According to GFN1-xTB (tight binding), bismuth monotelluride (BiTe) [F-43m] has a cell volume per atom of 45.5 A^3/atom. Measurements on BiTe (P-3m1) find a volume of 33.94 Å³/atom (diffraction). At the HSE06 level, LiNbO3-type MgTiO3 [R3c] (+2% biaxial strain in the (0001) plane, other dimensions held) (remark: doubtful) shows an average electron effective mass of 1.82 m₀. According to GW (G₀W₀@r2SCAN), silicon(IV) selenide (SiSe2) [P-3m1] has a calculated smallest valence-to-conduction band gap at the same k-point of 1.992 eV. At the PBEsol level, MgSnCSe [Amm2] shows a calculated energy gap of 0.00 eV.